DFT results

EAM (force field) gives Fe2CoPt3Ni2 (Pmm2, No. 25) a Voigt–Reuss–Hill shear modulus of 53.48 GPa and a Young's modulus (Voigt–Reuss–Hill average) of 147.2 GPa.

PET-OMat-S (machine-learned potential) gives SiGe (Cm, No. 8) a Voigt–Reuss–Hill shear modulus of 52.75 GPa and a Young's modulus (Voigt–Reuss–Hill average) of 127.3 GPa.

Experimentally, SiO2 (P41212) has a shear modulus of 39.1 GPa (α-cristobalite, 298 K, Voigt-Reuss-Hill average), a Young's modulus of 65 GPa (low cristobalite, 296 K), a C11 of 59.4 GPa (single crystal, Brillouin scattering), a C12 of 3.8 GPa (Brillouin scattering), a C13 of -4.4 GPa (single crystal, Brillouin scattering) and a C33 of 42.4 GPa (single crystal, Brillouin scattering). rigid-ion Morse (force field) gives alpha-cristobalite silicon(IV) oxide (P41212, No. 92) a Voigt–Reuss–Hill shear modulus of 38.99 GPa, a Young's modulus (Voigt–Reuss–Hill average) of 66.75 GPa, a single-crystal elastic constant C11 of 61.47 GPa, a single-crystal elastic constant C12 of 8.73 GPa, a single-crystal elastic constant C13 of -4.76 GPa and a single-crystal elastic constant C33 of 40.89 GPa.

PET-OMat-S+D3(BJ) (machine-learned potential) predicts that Hf2SSe3 (P-3m1, No. 164) (P-3m1 ordered phase, 25% dissimilar pairs) has a Voigt–Reuss–Hill shear modulus of 27.43 GPa, a Young's modulus (Voigt–Reuss–Hill average) of 66.65 GPa and a relative energy E_rel (reference: P3m1 ordering) of 0.102 meV/atom.

PET-OMat-S (machine-learned potential) gives In3GaAl2N6 (P3m1, No. 156) a Voigt–Reuss–Hill shear modulus of 75.21 GPa, a Young's modulus (Voigt–Reuss–Hill average) of 192.3 GPa, a single-crystal elastic constant C11 of 245.6 GPa, a single-crystal elastic constant C12 of 93.11 GPa, a single-crystal elastic constant C13 of 81.12 GPa and a single-crystal elastic constant C33 of 300.4 GPa.

SevenNet-l3i5 (machine-learned potential) predicts that BaMgGe (F-43m, No. 216) has a Voigt–Reuss–Hill shear modulus of 11.95 GPa, a Young's modulus (Voigt–Reuss–Hill average) of 32.56 GPa, a single-crystal elastic constant C11 of 71.31 GPa, a single-crystal elastic constant C12 of 23.47 GPa, a single-crystal elastic constant C44 of 7.21 GPa and a Poisson's ratio from the Hill-averaged bulk and shear moduli of 0.362.

WC predicts that aurous oxide (Au2O) (Pn-3m, No. 224) has a Voigt–Reuss–Hill shear modulus of 2.33 GPa, a Young's modulus (Voigt–Reuss–Hill average) of 6.95 GPa, a single-crystal elastic constant C11 of 122.7 GPa, a single-crystal elastic constant C12 of 117.7 GPa, a single-crystal elastic constant C44 of 2.22 GPa and a Poisson's ratio from the Hill-averaged bulk and shear moduli of 0.490.

GFN1-xTB (tight binding) gives Ga2AlAs3 (P3m1, No. 156) a Voigt–Reuss–Hill shear modulus of 28.22 GPa, a Young's modulus (Voigt–Reuss–Hill average) of 72.74 GPa, a single-crystal elastic constant C11 of 98.93 GPa, a single-crystal elastic constant C12 of 37.62 GPa, a single-crystal elastic constant C13 of 34.33 GPa and a single-crystal elastic constant C33 of 106.3 GPa.